| Crystal | Symmetry | Functional | Calculated Eg^SOC [eV] | lab value |
|---|---|---|---|---|
| Au4In2Ga | #63 | r2SCAN | 0.00 | - |
| BaHg6 | Pnma | r2SCAN | 0.00 | - |
| IrIBr6 | C2/m | r2SCAN+rVV10 | 0.00 | - |
| Hf2PdAg3 | #99 | r2SCAN | 0.00 | - |
| La3Y2TaN6 | #12 | HSE06 | 0.00 | - |
| Y6Sb2TeSe3 | #12 | HSE06 | 0.00 | - |
| TaNb3C2As2 | #156 | r2SCAN | 0.00 | - |
| SrAu3Ga5 | #63 | r2SCAN | 0.00 | - |
| Sn5SeS4 | #139 | HSE06 | 0.15 | SnS0.8Se0.2 (alloy, orthorhombic, Pnma): smallest direct gap = 1.2 eV (film, UV-Vis transmission) |
| SrBiO3 | #167 | HSE06 | 0.00 | - |
| CoBiAs | #14 | HSE06 | 0.00 | - |
| Li2CdSn | Fm-3m | r2SCAN | 0.00 | - |
| NaHg2Br | #63 | r2SCAN+rVV10 | 0.00 | - |
| LuNiPb | P-62m | r2SCAN | 0.00 | - |
| Ca2MgPt2Ge3 | #8 | r2SCAN | 0.00 | - |
| Ag3SnTe3 | #148 | r2SCAN+rVV10 | 0.00 | - |
| Y4PtAl3 | #25 | r2SCAN | 0.00 | - |
| Cs4MnSb2Br12 | #166 | HSE06 | 2.60 | - |
| LiLuSn | P63mc | HSE06 | 0.00 | - |
| Y2Te | Pnma | r2SCAN+rVV10 | 0.00 | - |
| AgSbTeSe | #123 | HSE06 | 0.00 | - |
| La2AgTe4 | P21/m | r2SCAN+rVV10 | 0.00 | - |
| Th6BS5 | C2/m | r2SCAN | 0.00 | - |
| AgBi2SbTe4 | P2/m | r2SCAN+rVV10 | 0.00 | - |
| Sr2ZnSn3 | #8 | r2SCAN | 0.00 | - |
| Li3InSb2 | #72 | HSE06 | 0.00 | - |
| Y4Pd3Pt | #25 | r2SCAN | 0.00 | - |
| FeAuAl2 | P4/mmm | r2SCAN | 0.00 | - |
| Zr2AuZn6 | #164 | r2SCAN | 0.00 | - |
| YbAuSb | #186 | r2SCAN | 0.00 | - |
| Co2Pd3Pt | #12 | r2SCAN | 0.00 | - |
| Sc3Au4Sn4 | #71 | r2SCAN | 0.00 | - |